Calculated properties

Within PBEsol+DMFT, Ga2 Hf1 Nb2 Zr1 (P4/mmm) is found to have a max. long-lived d moment (PM state) of 0.133 Bohr magnetons, a maximum short-time (τ = 0) d-shell moment of 1.734 Bohr magnetons and a quasiparticle mass enhancement of 1.056.
La2 Ni1 O6 Zr1 (R$\bar{3}$) was studied in CHGNet 0.3.0 (machine-learned potential) (remark: not the ground state; without LO-TO splitting), where its highest optical phonon frequency at Γ equals 676 cm⁻¹.
O47 Ti17 (P2/m) was studied in DFT (LDA), where its DOS within ~0.4 eV of E$_F$ equals 0.979 states/eV per atom, its spin polarization near the Fermi level equals -0.34 % and its maximum local spin moment equals 0.098 Bohr magnetons.
Mn1 Ni4 Pt3 (P4/mmm) (biaxially strained by +0.5% in the (001) plane) was studied in DFT-r2SCAN (remark: not the ground state), where its DOS within ~0.2 eV of E$_F$ equals 0.791 states/eV per atom, its spin polarization near the Fermi level equals -57.66 % and its maximum local spin moment equals 3.782 Bohr magnetons.
Co5 Pd4 (I4/mmm) (spin-polarized, FM) was studied in r²SCAN+SOC, where its DOS within ~0.2 eV of E$_F$ equals 0.773 states/eV per atom, its maximum local spin moment equals 2.064 Bohr magnetons and its magnitude of the largest atomic orbital magnetic moment equals 0.079 Bohr magnetons.
Cs2 F6 Na1 Zn1 (Fm$\bar{3}$m) (biaxially strained by +0.5% in the (111) plane) was studied in DFT-HSE06, where its strain-induced change in total energy equals 0.187 meV atom⁻¹ and its average in-plane stress (tensile positive) equals 0.345 GPa.
As1 Mo1 (P6$_3$/mmc) was studied in DFT-PBEsol, where its formation energy per atom equals -0.25 eV/atom.
In experiments on unstrained SrTiO3 (perovskite, Pm-3m), the band gap is 3.3 eV. Within GW (G₀W₀@r²SCAN), cubic SrTiO$_3$ (biaxially strained by -2.4% in the (111) plane) is found to have a computed band gap of 3.46 eV.
Within DFT-HSE06, Ga2 La1 Ni4 Y1 (P$\bar{6}$m2) (biaxially strained by +1.2% in the (0001) plane) is found to have a DOS within ~0.2 eV of E$_F$ of 0.466 states/eV per atom, a strain-induced change in total energy of 3.438 meV atom⁻¹ and an average in-plane stress (tensile positive) of 2.572 GPa.
In experiments on C23H11F5O2S2 (P-1), a = 8.326, b = 9.951, c = 12.787 Å (293 K, X-ray diffraction, on the paper's own axes). C$_{23}$H$_{11}$F$_5$O$_2$S$_2$ (P$\bar{1}$) (at a pressure of 1 GPa) was studied in rVV10, where its lattice parameter along the a axis equals 7.956 Å, its cell length b equals 9.682 Å, its unit-cell edge length c equals 12.11 Å, its ρ$_{calc}$ equals 1.860 g/cm3, its average nearest-neighbour interatomic distance equals 1.262 Å and its min. C–1NN distance equals 1.082 Å.
C1 Cr1 Ti1 (R3m) was studied in DFT-r2SCAN, where its average volume per atom equals 11.5 A^3/atom.
Ga4 Ge2 La2 Ni1 (I4/mmm) was studied in vdW-DF2, where its average volume per atom equals 23.6 A^3/atom.
C$_{20}$H$_{14}$S$_2$ (P2$_1$/c) (at a pressure of 2 GPa) was studied in HSE06+D3, where its computed min. direct gap equals 1.622 eV.
F2 O1 Se1 (Pca2$_1$) was studied in DFT (LDA), where its computed band gap equals 4.07 eV.
WV2S2Se4 (P3m1) (+4.5% shear strain between [11-20] and [1-100]) was studied in r²SCAN+D3(BJ), where its magnetization M equals 0.22 μB per atom.
Within PET-MAD-S 1.6 (machine-learned potential), Br1 Ca4 I1 N2 (R$\bar{3}$m) is found to have a lowest Γ-point phonon frequency excluding acoustic modes (imaginary reported as negative) of 57.47 cm⁻¹.
Within r²SCAN+D3(BJ), CH3N3O2Se (P-1) (remark: doubtful) is found to have a conduction-band effective mass of 3.48 m_e.
Within DFT-r2SCAN, As2 Hg4 Sr1 (R$\bar{3}$m) is found to have a lattice parameter along the a axis of 5.027 Å, a unit-cell edge length c of 24.51 Å, a ρ$_{calc}$ of 9.657 g/cm3, an average nearest-neighbour interatomic distance of 2.929 Å, a min. As–1NN distance of 2.832 Å and a first-shell As bond distance (max.) of 3.606 Å.
Within OFR2, Te2 Zr1 (P6$_3$mc) (+3.6% uniaxial deformation along [11$\bar{2}$0], cell otherwise fixed) is found to have a DOS within ~0.2 eV of E$_F$ of 0.247 states/eV per atom.
Ca1 O6 Pb2 Ti1 (F$\bar{4}$3m) was studied in DFT-HSE06, where its computed band gap equals 3.55 eV.
Within OFR2, Bi1 In1 Sn1 (Cm) is found to have a DOS within ~0.2 eV of E$_F$ of 0.504 states/eV per atom and a ⟨v$_F$⟩ of 8.108 10⁵ m/s.
Within DFT-r2SCAN, Ni1 Pd2 (I4/mmm) (spin-polarized, FM) is found to have a computed band gap of 0.00 eV.
Within DFT-HSE06, Na5InF8 (R-3m) (started as R-3m) is found to have a lattice parameter along the a axis of 6.610 Å, a unit-cell edge length c of 16.75 Å, a ρ$_{calc}$ of 3.001 g/cm3, an average nearest-neighbour interatomic distance of 2.139 Å and a shortest distance between indium and a neighbouring atom of 2.092 Å.
Within DFT-PBEsol, Al2 B2 Fe2 Pd1 (Cmmm) (biaxially strained by -1.6% in the (001) plane) is found to have an average volume per atom of 10.2 A^3/atom.
Within MACE-MPA-0 (machine-learned potential), Mo1 Nb1 O6 Ti1 (P$\bar{3}$1c) (remark: not the ground state) is found to have an average volume per atom of 11.9 A^3/atom.
PbRhO3 (P63/mmc) (on the lattice of BaRhO3) was studied in DFT-r2SCAN, where its reflectance R at λ = 589 nm equals 22.92 %, its index of refraction at 589 nm equals 2.587, its extinction coefficient κ (λ = 589 nm) equals 0.747 and its index of refraction at 193 nm equals 1.419.
Within DFT-r2SCAN, C15 TiCr$_2$ (uniaxial strain ε = -2.4% along [111]) (remark: doubtful: the k-mesh, or the interpolation on it, may be too coarse) is found to have a DOS within ~0.2 eV of E$_F$ of 0.493 states/eV per atom.
Ba3 Ga1 In2 Mg3 (P$\bar{6}$2m) (biaxially strained by +2% in the (11$\bar{2}$0) plane) was studied in DFT-r2SCAN, where its average volume per atom equals 33.4 A^3/atom.
Li2 Re1 S3 (R$\bar{3}$c) was studied in N12, where its average volume per atom equals 14.1 A^3/atom.
PbSnS2 (Amm2) (+2% biaxial strain in the (001) plane, other dimensions held) was studied in DFT-HSE06 (remark: doubtful: the k-points may have missed a band edge, or a crossing of bands), where its computed min. direct gap equals 1.715 eV.
Within r²SCAN+D3(BJ), Hf3 N6 V1 Zr2 (P3m1) (biaxially strained by +1% in the (0001) plane) is found to have a DOS within ~0.4 eV of E$_F$ of 0.408 states/eV per atom, a strain-induced change in total energy of 4.359 meV atom⁻¹ and an average in-plane stress (tensile positive) of 5.845 GPa.
Experimentally, Ba3SnO (Pm-3m) at ambient pressure has a volume of 32.34 Å³/atom (diffraction). antiperovskite Ba$_3$SnO (at a pressure of 4 GPa) was studied in PBEsol+D3(BJ), where its average volume per atom equals 28.2 A^3/atom.